DFT results

DFT-PBEsol run on Sn5Ge4Si3 in Cm finished: heat of formation = 0.13 eV/atom
DFT-r2SCAN run on α-SrSiO3 in C2/c, +3.6% biaxial strain in the (001) plane, other dimensions held finished: computed VBM–CBM gap = 5.00 eV
DFT-r2SCAN run on NbCu in P4/mmm finished: mean density of states in a window of roughly ±0.2 eV centred on E_F = 0.839 states/eV per atom, mean Fermi velocity ⟨v_F⟩ = 5.178 10⁵ m/s, direction-averaged Drude plasma frequency = 7.453 eV, Drude ħω_p (ab-plane component) = 8.280 eV, unscreened plasma frequency along c = 5.434 eV, mean ρ_0 × λ over crystal directions = 5.904 10⁻¹⁶ Ω m²
DFT-r2SCAN run on α-lithium oxide, under uniaxial strain of +0.5% in the [001] direction finished: V/N = 8.0 Å³ per atom; vs experimental value: unstrained Li2O (Fm-3m): volume 8.22 Å³/atom (diffraction)
DFT-r2SCAN run on Si3C2 in Cm finished: computed VBM–CBM gap = 0.00 eV
HISS run on Nb3Hg in Pm-3n finished: computed VBM–CBM gap = 0.00 eV
DFT (LDA) run on Sc2TiN2 in Immm, at the lattice parameters of Sc2ZrN2 finished: computed VBM–CBM gap = 0.00 eV
DFT-PBEsol run on SnPb2CGe2 in I-4m2 finished: calculated density = 7.359 g/cm^3, nearest-neighbor distance averaged over all atoms = 2.507 Å, unit-cell edge length a = 4.155 Å, c lattice constant = 18.05 Å, average nearest-neighbor distance at the 2-coordinate Pb site = 2.402 Å
DFT-r2SCAN run on stannite copper cadmium tin selenide, -1.2% equibiaxial strain in (100) finished: ΔE vs. the undeformed cell = 1.337 meV atom⁻¹, average in-plane stress (σ_xx + σ_yy)/2 (tensile > 0) = -0.741 GPa
SG4 run on GaAl4N5 in Imm2 finished: heat of formation = -1.20 eV/atom
OFR2 run on Cr3Al in Fm-3m (remark: doubtful) finished: V/N = 12.6 Å³ per atom
DFT (LDA) run on Sn3Ge3Si2 in P3m1 finished: computed VBM–CBM gap = 0.00 eV